First-principles data

Compound; Symmetry; System; expt.; Functional; Remark; Result
cadmium selenide (CdSe); Fm-3m, no. 225; -; -; SCAN; doubtful; D(E) averaged from about 0.2 eV below to about 0.2 eV above E_F 0.087 states/eV per atom
Ti2Pb3C3Sn2; R3m, no. 160; -; -; LDA; -; "D(E) averaged from about 0.2 eV below to about 0.2 eV above E_F 0.725 states/eV per atom; DOS spin polarization near E_F 1.92 %"
lead nickel oxide (PbNi2O3); Cmmm, no. 65; at p = 6 GPa; -; WC; -; "D(E) averaged from about 0.2 eV below to about 0.2 eV above E_F 0.674 states/eV per atom; DOS spin polarization near E_F -30.65 %; maximum site-projected spin moment 0.250 μ_B"
MoVS3Se; P3m1, no. 156; -; -; PBE; -; "D(E) averaged from about 0.2 eV below to about 0.2 eV above E_F 0.336 states/eV per atom; DOS spin polarization near E_F -45.61 %; maximum site-projected spin moment 0.721 μ_B"
indium lead telluride (InPbTe); R-3m, no. 166; -; -; LDA (VWN); -; D(E) averaged from about 0.2 eV below to about 0.2 eV above E_F 0.226 states/eV per atom
Mn; Fm-3m; at 4 GPa; -; rSCAN; doubtful; "D(E) averaged from about 0.2 eV below to about 0.2 eV above E_F 1.367 states/eV per atom; average Fermi velocity 4.182 10⁵ m/s"
TiPS3; C2/m, no. 12; -; -; r2SCAN+rVV10; -; D(E) averaged from about 0.2 eV below to about 0.2 eV above E_F 0.561 states/eV per atom
WNbSe3Te; P3m1, no. 156; under biaxial strain of +1% in the (0001) plane; -; rev-vdW-DF2; -; "D(E) averaged from about 0.2 eV below to about 0.2 eV above E_F 0.514 states/eV per atom; energy relative to the unstrained structure 2.278 meV/atom; average of the two in-plane principal stresses (tension taken as positive) 1.771 GPa"
fcc Co; -; -; Co (cubic close-packed (fcc), nanocrystalline, Fm-3m): ordered moment 1.8 μB (film, 21.6 nm, for Co, 300 K, SQUID magnetometry); PBE; -; "D(E) averaged from about 0.2 eV below to about 0.2 eV above E_F 1.168 states/eV per atom; average Fermi velocity 3.755 10⁵ m/s; DOS spin polarization near E_F -73.67 %; maximum site-projected spin moment 1.650 μ_B"
L12 TiAl3; Pm-3m; -; -; LAK; -; "D(E) averaged from about 0.2 eV below to about 0.2 eV above E_F 0.528 states/eV per atom; average Fermi velocity 5.563 10⁵ m/s"
potassium silver gallium hydride (K2AgGaH6); Fm-3m, no. 225; at p = 9 GPa; -; PBEsol; -; D(E) averaged from about 0.2 eV below to about 0.2 eV above E_F 0.088 states/eV per atom
intermetallic RuCo2Cu; Imm2, no. 44; -; -; LDA; -; "D(E) averaged from about 0.2 eV below to about 0.2 eV above E_F 1.413 states/eV per atom; average Fermi velocity 1.961 10⁵ m/s; DOS spin polarization near E_F -12.43 %; maximum site-projected spin moment 1.175 μ_B"